Computed values

At the r2SCAN level, a (1 0 0) slab of Sc2GeSe4 in Fd-3m, No. 227 (remark: may be polar) shows a surface energy γ of 0.57 J m⁻².
According to r2SCAN, a (1 1 0) slab of chalcopyrite SnZnAs2 in I-42d, No. 122 has a surface energy γ of 0.67 J m⁻².
At the r2SCAN level, a (1 1 1) slab of RhNi3Si8 in Pm-3m, No. 221 (NM calculation) shows a work function Φ of 4.80 eV.
According to HSE06, ThK2O3 in C2/c, No. 15 has a calculated E_g of 5.39 eV.
According to r2SCAN+rVV10, PbTl4Te3 in I4/mcm, No. 140 has a volume of 32.3 Å^3/atom. As measured, it has a volume of 31.96 Å³/atom (diffraction).
According to r2SCAN+rVV10, a (0 0 1) slab of Sc8As4Se3 in C2/m, No. 12 has a surface energy γ of 0.81 J m⁻².
According to r2SCAN+rVV10, NbAs in I4_1md, No. 109 has a ΔE_f of -0.82 eV atom⁻¹.
At the RPBE level, a (1 1 1) slab of IrCo3 in Pm-3m, No. 221 (remark: on (111), next to Co and Ir) shows a RPBE energy of H2O fragments coadsorbed on neighboring sites of 0.14 eV.
At the r2SCANh level, Rb2Bi(IO3)5 in Aem2 shows a volume of 17.4 Å^3/atom. In experiments on it, the volume is 17.37 Å³/atom (298 K, diffraction).
According to r2SCAN, GaNbZr in I4/mmm, No. 139 has a B_0 of 139 GPa.
According to r2SCAN, a (1 2 1) slab of Sn3Au3K in Pmmn, No. 59 has a work function Φ of 3.89 eV.
At the r2SCAN level, a (0 1 0) slab of InNi2Th in Pmma, No. 51 shows a r2SCAN E_ads(H2O, molecular) of -0.90 eV.
At the r2SCAN level, MgPbO3 in R3c, No. 161 shows a net magnetic moment μ of 0.00 μB/atom.
At the r2SCAN level, a (2 0 -1) slab of Ti8C4N3 in C2/m, No. 12 shows a surface energy γ of 1.77 J m⁻².
At the r2SCAN level, the (111) surface of Mg4Al6O12Te in I-43m (remark: may be polar) shows a surface energy γ of 1.78 J m⁻².
According to r2SCAN, a (1 1 2) slab of Ni2Nd5Sb in I4/mcm, No. 140 (NM calculation) has a surface energy γ of 0.90 J m⁻².
At the r2SCAN level, Al2K3As3 in P2_1/m, No. 11 shows a hydrogenic donor binding energy of 35.2 meV, an effective donor Bohr radius a_D of 18.7 Å and an effective static dielectric constant seen by a point charge of 11.1.
At the r2SCAN level, the (10-13) surface of Y2CuGeBi in P63/mmc shows a work function Φ of 4.14 eV.
At the r2SCAN level, Ti3Se4 in P6_3/m, No. 176 shows a calculated density of 5.00 g/cm^3, a decomposition energy (negative if stable) of -31 meV/atom, an atomization energy per atom of 4.82 eV atom⁻¹ and a DOS(E_F) of 0.38 per eV per atom.
At the r2SCAN level, Sc6MnRu5 in Immm shows a calculated density of 6.89 g/cm^3, a decomposition energy (negative if stable) of -16 meV/atom, an atomization energy per atom of 5.44 eV atom⁻¹ and a DOS(E_F) of 0.61 per eV per atom.
According to DD-r2SCANH with spin-orbit coupling, monoclinic GeAs in C2/m has an offset of the lowest direct gap above the band gap computed with DD-r²SCANH of 0.00 eV.
According to r2SCAN, GaZr6C4 in Cmcm, No. 63 (remark: the magnetic order is undecided) has a net magnetic moment μ of 0.03 μB/atom.
At the r2SCAN level, GaInO3 in R-3, No. 148 shows a net magnetic moment μ of 0.00 μB/atom.
According to HSE06+D3, In2CuPSe2 in I-4m2, No. 119 has a volume of 24.1 Å^3/atom.